DFT results

ordered Hf<sub>0.5</sub>Zr<sub>0.5</sub>Se<sub>2</sub> in R-3m, no. 166; LAK; density of states within about 0.2 eV of the Fermi level: 0.221 states/eV per atom
ThSb<sub>2</sub> in P4/nmm, no. 129, -0.75% biaxial strain in the (110) plane; r2SCAN (remark: without LO-TO splitting); highest zone-center phonon frequency: 145 cm⁻¹
Ni<sub>7</sub>Si<sub>4</sub> in P-6m2, no. 187, +1% biaxial strain in the (0001) plane; LDA; calculated band gap: 0.00 eV
Nd<sub>2</sub>MnO<sub>4</sub> in Fmmm, no. 69; MACE-MPA-0 (machine-learned potential) (remark: doubtful: it relaxed to a cell whose proportions differ from the given one's by over 8%); volume: 13.9 Å³ per atom
wurtzite MnN, +2% biaxial strain in the (0001) plane; WC; calculated band gap: 0.00 eV
TiO2(B) in C2/m; PBE (remark: without LO-TO splitting); highest zone-center phonon frequency: 815 cm⁻¹ [observed: TiO2 (C2/m): highest zone-centre phonon = 857 cm⁻¹ (nanostructure, Raman spectroscopy)]
willemite-II Si<sub>3</sub>N<sub>4</sub> in I-43d, no. 220; GFN1-xTB (tight binding) (remark: doubtful); hole mass (harmonic mean over directions): 2.415 m_e
ordered Mg<sub>0.25</sub>Cd<sub>0.5</sub>Hg<sub>0.25</sub>Te in Cm, no. 8; r2SCAN; calculated smallest direct gap: 1.003 eV
LaLuAl<sub>2</sub>O<sub>6</sub> in I-42m, no. 121, +1% biaxial strain in the (001) plane; PBEsol; lattice constant a: 5.282 Å; lattice constant c: 7.451 Å; density: 7.409 g/cm³; mean distance to the nearest neighbour: 1.985 Å; shortest distance from Lu to its first shell of neighbours: 2.257 Å; longest distance from Lu to its first shell of neighbours: 2.257 Å
NaZnSn in P6<sub>3</sub>/mmc, no. 194; PBE; density: 4.940 g/cm³; mean distance to the nearest neighbour: 2.919 Å; lattice constant a: 4.752 Å; lattice constant c: 7.118 Å; mean distance from the Zn site to its 3 nearest neighbours: 2.744 Å
ScGaO<sub>3</sub> in C2/m, no. 12; PBEsol; volume: 11.7 Å³ per atom
HfZr6VN8 in P2/m; PBEsol; volume: 11.4 Å³ per atom